crystal  symmetry  system  experiment  theory  result
TaLaSr₂O₆  Pc, no. 7  -  -  r²SCAN  formation energy per atom -3.4 eV per atom
ordered Ge₀.₅Si₀.₅Se₂  P2₁/c, no. 14  -  -  r²SCAN  calculated density 3.66 g cm⁻³; signed distance to the hull of all other phases (positive above) -1 meV/atom; atomization energy per atom 3.53 eV per atom
FeLu₄SbO₁₀  Pm, no. 6  -  -  r2SCAN+U  calculated density 8.63 g cm⁻³; signed distance to the hull of all other phases (positive above) 26 meV/atom
NiTeSe5  P1  -  -  r2SCAN+rVV10  formation energy per atom 0.0 eV per atom
ordered Ba₀.₅Ca₀.₅S  Fd3̄m, no. 227  -  -  r²SCAN  calculated density 3.60 g cm⁻³; signed distance to the hull of all other phases (positive above) 52 meV/atom; atomization energy per atom 4.90 eV per atom
Hf₃Si₈  Pmn2₁, no. 31  spin-paired calculation  -  r²SCAN  formation energy per atom -0.3 eV per atom
AlMnGe₂  Cmcm, no. 63  -  -  r²SCAN  maximum local magnetic moment 2.19 μ_B; magnetic polarization J 0.00 T; absolute DOS spin polarization at EF 0.00 %; energy change from FM to the most stable non-FM ordering -62 meV per magnetic atom
ordered RhAs₀.₈P₀.₂  Pmc2₁, no. 26  -  -  r2SCAN+rVV10  net spin moment 0.0 μB per atom
Mo2SiO5  R-3c  -  -  r²SCAN  formation energy per atom -2.3 eV per atom
BeCu₂O₃  P4̄m2, no. 115  -  -  r2SCAN+U  maximum local magnetic moment 0.58 μ_B; magnetic polarization J 0.00 T; energy change from FM to the most stable non-FM ordering -38 meV per magnetic atom
Ti6Mn9BeGa2  C2  -  -  r²SCAN  bulk modulus K 82 GPa
Ni₄MnSc (211) surface  F4̄3m, no. 216  -  -  r²SCAN  surface energy per unit area 2.2 J/m^2
BiSn₂Al  R3̄m, no. 166  -  -  r2SCAN+rVV10  formation energy per atom 0.2 eV per atom
FeBSe3  C2/m  -  -  r²SCAN  maximum local magnetic moment 1.98 μ_B; magnetic polarization J 0.00 T; energy change from FM to the most stable non-FM ordering -2 meV per magnetic atom
K₂Ge₂Te₃  P2₁3, no. 198  -  -  HSE  calculated smallest valence-to-conduction band separation at the same k-point 2.24 eV; calculated band gap including spin-orbit coupling 2.10 eV
RhBiO₃  Pnma, no. 62  -  band gap = 1.3 eV (powder, diffuse reflectance)  HSE  calculated energy gap 1.7 eV
SrIn2GeO6  P21/c  -  -  r²SCAN  calculated density 5.70 g cm⁻³; signed distance to the hull of all other phases (positive above) 91 meV/atom; atomization energy per atom 4.87 eV per atom
RbCaVO4  P21/m  -  -  r²SCAN  calculated density 3.26 g cm⁻³; signed distance to the hull of all other phases (positive above) 12 meV/atom; atomization energy per atom 5.49 eV per atom
YZr5O9Se2F  Pmm2  -  -  r²SCAN  bulk modulus K 78 GPa
V₃Al₄MgB₄O₁₆  P2₁/m, no. 11  -  -  r2SCAN+U  volume 9 Å3/atom
Ni₂WO₆  Pc, no. 7  -  -  r2SCAN+U  calculated density 7.13 g cm⁻³; signed distance to the hull of all other phases (positive above) 49 meV/atom
VFeMgO₄  Imma, no. 74  -  -  r2SCAN+U  calculated smallest valence-to-conduction band separation at the same k-point 0.98 eV
Ti₂In₃N₅  Cmc2₁, no. 36  -  -  r²SCAN  volume 15 Å3/atom
Al₂CoMn₅Ta₄ (112) surface  P4̄m2, no. 115  -  -  r²SCAN  surface energy per unit area 2.5 J/m^2
HfMnLaO₅  C2, no. 5  -  -  r2SCAN+U  volume 12 Å3/atom
AgRuS3  P21  -  -  r2SCAN+rVV10  formation energy per atom -0.4 eV per atom
InGeRuO6  P312  -  -  HSE  calculated smallest valence-to-conduction band separation at the same k-point 2.25 eV
AlFeMn₂Ti₂  Cmcm, no. 63  -  -  r²SCAN  net spin moment 0.8 μB per atom
NiZrF6  R-3  -  -  r2SCAN+U  maximum local magnetic moment 1.77 μ_B; magnetic polarization J 0.00 T; energy change from FM to the most stable non-FM ordering -1 meV per magnetic atom
Co₂CrNb  F4̄3m, no. 216  -  -  r²SCAN  net spin moment 1.2 μB per atom
CuNa₂O₂  Cmc2₁, no. 36  -  -  HSE  calculated energy gap 2.5 eV
Pd₅La (112̄2) surface  P6/mmm, no. 191  -  -  r²SCAN  work function Φ 4.2 eV